Computed values

Compound; Space group; Method; Calculated E_gap [eV]; lab value
tetragonal K₄Zn₇Sn₆Sb₁₀; P4̄; HSE; 0.31; -
tetragonal Li₂CuSi₂; I4₁/amd; r²SCAN; 0.00; -
orthorhombic CsYZnSe₃; Cmcm; HSE; 3.06; band gap 2.29 eV ((001) face, optical)
monoclinic SrTa₂Si₄O₁₄; Pc; DD-RSH-CAM with spin-orbit coupling; 8.00; -
monoclinic Sn₃O₄; P2₁/c; HSEsol; 2.45; Sn3O4 (P21/c): band gap 2.46 eV (powder, nanostructure, UV-vis diffuse reflectance)
monoclinic Sr₃Rh; C2/m; vdW-DF-cx; 0.00; -
CsInSb2As2; C2221; r2SCAN+rVV10; 1.16; -
marcasite-type RuP₂; -; r²SCAN; 0.62; optical gap 0.8 eV (300 K, direct)
Na2WOF6; Cm; r2SCAN+U+rVV10; 5.47; -
hexagonal Hf₂NbHgB₄; P6̄m2; r²SCAN; 0.00; -
K3NaTa4O12; R3m; r²SCAN; 2.71; -
monoclinic CuAu₃Ga₂Al₂Te₈; P2/m; HSE; 1.27; -
orthorhombic B₂O₃; Cmcm; HSE; 7.33; B2O3 (amorphous): optical gap 7.2 eV (UV absorption edge)
trigonal Rb₂Sc(HPO₃)₂Cl; P3̄m1; G0W0 with spin-orbit coupling; 8.24; -
tetragonal La₃AgIn₂S₈; I4̄2d; HSE; 3.05; -
orthorhombic SrO₃; Aea2; HSE; 4.48; -
niningerite (MgS); -; HSE; 3.80; -
cristobalite-type BPO4; I-4; HSE; 9.48; -
monoclinic Si₇N₉; P2₁/m; HSE; 2.60; -
trigonal MgZn₂N₂; P3̄m1; HSE; 1.45; -
AcGaO3; Pm-3m; HSE; 4.91; -
trigonal WMoS₄; P3̄m1; HSE; 1.30; WMoS4 (alloy, P63/mmc): band gap 1.4 eV (photoluminescence at ambient conditions)
chalcopyrite LiGaTe₂; I4̄2d; HSE; 2.50; band gap 2.31 eV (chalcopyrite)
K6NaGeO3(PO4)S; P21; HSE; 4.10; -
NaIn3S5; Pbam; r²SCAN; 1.77; -
tetragonal GaAl₄N₅; I4̄m2; HSE; 4.43; -
orthorhombic (NO)(BF₄); Pnma; HSE06+D3; 4.84; -
hexagonal MgSn₄Sb; P6/mmm; r2SCAN+rVV10; 0.00; -
monoclinic P₂O₅; C2/c; PBE0; 7.58; P2O5 (amorphous): optical gap 8.6 eV (UV absorption edge)
AgBe3AlO5; R3m; HSE; 3.64; -
wurtzite BAs; -; an optimally tuned hybrid with spin-orbit coupling; 1.81; BAs (zincblende, F-43m): band gap 1.83 eV (single crystal, UV-Vis transmission)
rhombohedral Zr₃TiO₄S₄; R3; HSE; 2.87; -